Simulation summary

Q: What does r2SCAN give for zinc-blende Si₀.₅Ge₀.₅?
A: The calculated energy gap is 0.8 eV.
In the lab, Si0.5Ge0.5 (alloy, amorphous) shows an optical gap of 1.45 eV (film, hydrogenated a-Si,Ge:H, about 50 at.% Ge, glow discharge, Tauc plot).

Q: What does r2SCAN give for trigonal ZrLa₂Ca (P3̄m1, trigonal) (remark: doubtful: it includes the strain energy of another functional's geometry)?
A: The E_f is 0.2 eV per atom.

Q: What does PBEsol give for monoclinic Al₂ScB₅P₈ (Cm, monoclinic)?
A: The volume is 15 Å³ per atom.

Q: What does MACE-MPA-0 (machine-learned potential) give for monoclinic SnPdAu₂ (C2/m, monoclinic) (P = 0.5 GPa)?
A: The volume is 19 Å³ per atom.

Q: What does LDA give for Zn2SeTe (R3m)?
A: The G_VRH is 28.19 GPa, the Young's modulus (Voigt–Reuss–Hill average) is 73.39 GPa, the elastic stiffness coefficient c11 is 105.2 GPa, the elastic stiffness coefficient c12 is 41.93 GPa and the elastic stiffness coefficient c13 is 36.74 GPa.

Task: estimate the HSE06@PBE result for hexagonal Sn₆SiO₈ (P6₃mc, hexagonal).
Answer: calculated Eg^dir 2.611 eV

Q: What does MACE-MPA-0 (machine-learned potential) give for hexagonal InAgNi₂ (P6̄m2, hexagonal) (under biaxial strain of +1.5% in the (0001) plane)?
A: The E(ε) − E(0) is 3.120 meV atom⁻¹ and the average in-plane stress (tensile positive) is 1.950 GPa.

Task: estimate the PBEsol result for a sheet of Bi3SbSe6.
Answer: E_vac − E_VBM 5.7 eV

Q: What does PBE give for beta-Cu2HgI4 (I-42m) (+1.2% uniaxial strain along [110])?
A: The cell length a is 6.195 angstrom, the cell length c is 12.83 angstrom, the crystallographic density Dx is 5.635 g/cm^3, the ⟨dNN⟩ is 2.675 angstrom, the min. Cu–1NN distance is 2.637 angstrom and the longest Cu–X distance (X = first-shell neighbor) is 2.642 angstrom.
As measured, unstrained Cu2HgI4 (tetragonal (red), I-42m) has a density of 6.116 g/cm³. As measured, unstrained Cu2HgI4 (β, I-42m) has a = 6.08, c = 12.218 Å.

Task: estimate the PBE result for cubic gallium nitride (Fm3̄m, cubic) (cell parameters taken from ScN).
Answer: G_VRH 57.33 GPa, Young's modulus (Voigt–Reuss–Hill average) 137.7 GPa, elastic stiffness coefficient c11 89.31 GPa, elastic stiffness coefficient c12 70.45 GPa, elastic stiffness coefficient c44 148.9 GPa and polycrystalline Poisson's ratio ν (Hill average) 0.201
When unstrained GaN (P63mc) is measured, the shear modulus is 123 GPa (isotropic average of measured elastic constants), the Young's modulus is 308 GPa (single crystal) and the Poisson's ratio is 0.255 (isotropic average of measured elastic constants).

Q: What does PBEsol give for trigonal AlTlPAs (P3m1, trigonal) (remark: without LO-TO splitting)?
A: The highest Γ-point phonon frequency is 373 cm^-1.

Q: What does MS2 give for rhombohedral Ta₂VTi₂C₅ (R3̄m, rhombohedral) (under biaxial strain of +3% in the (0001) plane)?
A: The electronic density of states near the Fermi level (within about 0.2 eV) is 0.382 states/eV per atom.

Task: estimate the PBE result for trigonal ordered Sn₀.₂₅Ge₀.₆₂₅Si₀.₁₂₅ (P3m1, trigonal) (+2.25% shear, axes [112̄0] and [11̄00]).
Answer: E(ε) − E(0) 1.413 meV atom⁻¹ and shear stress σs 0.816 GPa

Q: What does MACE-MPA-0 (machine-learned potential) give for trigonal MgCaSrBaSi₂O₈ (P3m1, trigonal)?
A: The volume is 13 Å³ per atom.

Task: estimate the PBEsol result for orthorhombic ordered In₀.₅Ga₀.₅P₀.₅Sb₀.₅ (Pmm2, orthorhombic) (+2.4% biaxial (100) strain at constant perpendicular cell length).
Answer: ⟨dNN⟩ 2.559 angstrom, min. Sb–1NN distance 2.670 angstrom and longest Sb–X distance (X = first-shell neighbor) 2.798 angstrom

Q: What does WC give for B2 W₀.₅Mo₀.₅ (remark: doubtful)?
A: The average electron speed at the Fermi level is 5.981 10⁵ m/s.